Simulation summary

When SrAu$_{3}$In$_{3}$ [Pmmn, No. 59] is calculated with DFT (r2SCAN), the formation energy is -0.56 eV atom⁻¹.
When CuMnO$_{2}$ [C2/m, No. 12] is calculated with r²SCAN+U, the separation of the two highest valence bands in the VBM spin channel is 0.19 eV.
When EuB$_{6}$ [Pm-3m, No. 221] is calculated with DFT (r2SCAN), the total magnetic moment per atom is 0.00 μB per atom. Experiment gives it a net moment of 1 μB/atom.
We ran hybrid DFT (HSE06) on KGdZnTe$_{3}$ [Cmcm, No. 63] and found that its calculated E$_{g}$ is 2.06 eV.
We ran DFT (r2SCAN) on Zr$_{2}$Zn [I4/mcm, No. 140] and found that its bulk modulus B is 105 GPa.
We ran DFT (r2SCAN) on La$_{3}$Ag$_{2}$Sn$_{4}$ [C2/m, No. 12] and found that its electron occupation of the 5d subshell per lanthanum atom is 2.2, its La 5d-band center vs. E$_{F}$ (occupied states) is -2.11 eV, its electron occupation of the 4f subshell per lanthanum atom is 0.1, its La 4f-band center vs. E$_{F}$ (occupied states) is -1.59 eV, its electron occupation of the 4d subshell per silver atom is 9.8 and its Ag 4d-band center vs. E$_{F}$ (occupied states) is -5.23 eV.
We ran hybrid DFT (HSE06) on CS2 [Cmce] and found that its calculated E$_{g}$ is 3.85 eV.
We ran DFT (r2SCAN) on VCrMn [I4mm, No. 107] and found that its electron occupation of the 3d subshell per vanadium atom is 3.9, its V 3d-band center vs. E$_{F}$ (occupied states) is -1.68 eV, its electron occupation of the 3d subshell per chromium atom is 5.1, its Cr 3d-band center vs. E$_{F}$ (occupied states) is -2.11 eV, its electron occupation of the 3d subshell per manganese atom is 5.7 and its Mn 3d-band center vs. E$_{F}$ (occupied states) is -2.72 eV.
When Cs$_{8}$ZrMo$_{6}$O$_{24}$ [C2/m, No. 12] is calculated with hybrid DFT (HSE06), the calculated minimum vertical gap between the valence and conduction bands is 5.47 eV and the calculated E$_{g}$^SOC is 5.46 eV.
When Li$_{3}$FeIrO$_{5}$ [P-1, No. 2] is calculated with r²SCAN+U, the nearest-neighbour bond length d(Fe–O) is 1.94 Å, the nearest-neighbour bond length d(Ir–O) is 2.00 Å and the nearest-neighbour bond length d(Li–O) is 2.00 Å.
When Nb3Co2Si [Fd-3m] is calculated with DFT (r2SCAN), the mean atoms-in-molecules (AIM) basin volume for Nb is 16.0 Å3, the mean atoms-in-molecules (AIM) basin volume for Co is 12.7 Å3 and the mean atoms-in-molecules (AIM) basin volume for Si is 12.9 Å3.
We ran DFT (r2SCAN) on Pb$_{3}$Ga$_{3}$Ge$_{2}$SbO$_{14}$ [P321, No. 150] and found that its nearest-neighbour bond length d(Ge–O) is 1.72 Å, its nearest-neighbour bond length d(Ga–O) is 1.84 Å, its nearest-neighbour bond length d(Sb–O) is 1.98 Å and its nearest-neighbour bond length d(Pb–O) is 2.51 Å.
When NaMg(SO4)F·2H2O [P21/m] is calculated with DFT (r2SCAN), the m$_{e}$* is 0.53 mₑ.
We ran r²SCAN+U on NaLiNi$_{2}$F$_{6}$ [R3, No. 146] and found that its Li quadrupolar coupling magnitude is 0.057 MHz and its highest pure quadrupole resonance frequency of lithium is 0.029 MHz.
We ran DFT (r2SCAN) on Pd$_{3}$PtGe$_{4}$ [Pm, No. 6] (remark: metallic, and in good metals electrons carry most of the heat) and found that its B/G is 2.51, its longitudinal sound velocity is 4.58 km/s, its transverse sound velocity is 2.34 km/s, its mean sound velocity v$_{m}$ is 2.62 km/s, its Θ$_{D}$ is 308 K and its minimum phonon thermal conductivity is 0.80 W/m·K.
We ran DFT (r2SCAN) on NbCuGe [P4/nmm, No. 129] and found that its volume-normalized absorption cross section of a small nanosphere in water (400–700 nm) is 12 μm²/μm³ and its volume-normalized absorption cross section of a small nanosphere in water (700–1350 nm) is 4.5 μm²/μm³.